formula & symmetry & measured & theory & result \\
\hline
AlGa$_{3}$Se$_{2}$S$_{2}$ & Pm, monoclinic & - & RS-DDH & calculated electronic band gap 2.5 eV \\
Ca$_{2}$CuZn$_{3}$ & R-3m, rhombohedral & - & HSE06 hybrid DFT & calculated electronic band gap 0.0 eV \\
SrIn2P2 & R-3m & - & PET-OMat-S+D3(BJ) (machine-learned potential) & C$_{44}$ 18.23 GPa; isotropic Poisson ratio (VRH) 0.292; isotropic aggregate V$_{P}$ 4.303 km/s; aggregate shear-wave velocity V$_{S}$ 2.332 km/s; Debye temperature from elastic constants 262.0 K \\
AgZn$_{2}$InSe$_{4}$ & I-42m, tetragonal & - & PET-MAD-S 1.6 (machine-learned potential) & bulk modulus B 55 GPa \\
KLaHf$_{2}$O$_{6}$ & P4/mmm, tetragonal & - & r2SCAN meta-GGA & volume per atom 14 Å^3/atom \\
CsDyS$_{2}$ & P6$_{3}$/mmc, hexagonal & - & LDA+U+SOC & highest spin moment of any atom 4.820 μ_B; magnitude of the largest atomic orbital magnetic moment 2.455 μ_B \\
AlB2-type MgB$_{2}$ & P6/mmm, hexagonal & a = 3.086, c = 3.521 Å (hexagonal, P6/mmm, powder, 300 K, diffraction), density 2.57 g/cm³ & r2SCAN meta-GGA & lattice constant a 3.071 Å; unit-cell edge length c 3.502 Å; volumetric mass density 2.666 g/cm3; ⟨d$_{NN}$⟩ 2.013 Å; average distance from Mg to its 12 nearest neighbors 2.492 Å \\
Ag$_{2}$In & Fd-3m, cubic & - & r2SCAN+rVV10 & heat of formation 0.0 eV atom⁻¹ \\